Computed values

rhombohedral GaS (R-3m) | r²SCAN+D3(BJ) | lattice parameter a 3.587 Å | c 23.25 Å; vs observed: a = 3.605, c = 23.45 Å (3-layer polytype, powder X-ray diffraction)
orthorhombic CdO3Zn2 (Cmc2_1) | r²SCAN | θD from the mean sound velocity 322.9 K
tetragonal Br2Cl4K2W (I4/m), W-site Mo (MoW), 1 out of 4 | r²SCAN | lattice parameter a 6.970 Å | c 10.63 Å | mean dopant–neighbour distance over the 6 closest atoms 2.486 Å | change in cell volume per atom 2.209 %
cubic Bi2Na (Fd-3m), Bi-site Pb (PbBi), 1 out of 16 | SevenNet-l3i5 (machine-learned potential) | energy of substitution -0.1 eV